DFT results

GaSr3 [Fm-3m, no. 225] / r2SCAN / density of states within about 0.2 eV of the Fermi energy 0.730 states/eV per atom / ⟨v_F⟩ 3.881 10⁵ m/s
L21 InMnNi2 / PBEsol / density of states within about 0.2 eV of the Fermi energy 0.664 states/eV per atom / ⟨v_F⟩ 4.703 10⁵ m/s / spin polarization P close to the Fermi level -33.10 % / max. atomic spin moment m_s 3.472 μB / isotropically averaged Drude plasma energy 6.082 eV / orientationally averaged ρλ figure of merit 7.812 10⁻¹⁶ Ω m²; vs lab value: ordered moment = 3.7 μB (for Mn, 15 K, XMCD)